First-principles data

crystal & symmetry & case & functional & theoretical band gap [eV] & measured \\
\hline
Hf3TiN4 & Pm-3m & +0.5% uniaxial strain along [111] & AM05 & 0.00 & - \\
ZnCo$_2$S$_4$ & No. 227 & +3% uniaxial strain along [001] & revPBE & 0.63 & - \\
FeCoPtNi & No. 47 & - & TPSS & 0.00 & - \\
CdZrO3 & R3c & -1.5% uniaxial strain along [1-100] & optB88-vdW & 2.72 & - \\
Ni$_3$AgCu$_2$Ge$_2$ & No. 25 & on the lattice of Ni3AgCu2Sn2 & MS2 & 0.00 & - \\
Hg$_2$Cd$_3$S$_2$Se$_3$ & No. 160 & - & HSEsol & 0.63 & - \\
orthorhombic CaCl2 & Pnnm & - & PBEsol+D3(BJ) & 5.33 & band gap = 10.5 eV (single crystal, XPS and quantum yield) \\
Ba$_2$ZrSnO$_6$ & No. 123 & +1.2% biaxial strain in the (110) plane & LAK & 3.86 & unstrained BaZr0.5Sn0.5O3 (alloy, Pm-3m): band gap = 4.2 eV (UV-vis diffuse reflectance at room temperature) \\
TiSi2O6 & C2 & +2% biaxial strain in the (100) plane & r²SCAN & 4.74 & - \\
CoPt$_2$Ni & No. 156 & - & r²SCAN & 0.00 & - \\
alpha-caesium lead chloride & - & -1.6% biaxial strain in the (001) plane & HSE06@PBE & 2.55 & - \\
diindium trioxide & No. 152 & -0.5% biaxial strain in the (11-20) plane & PBE0@PBE & 2.19 & unstrained In2O3 (Ia-3): band gap = 2.61 eV \\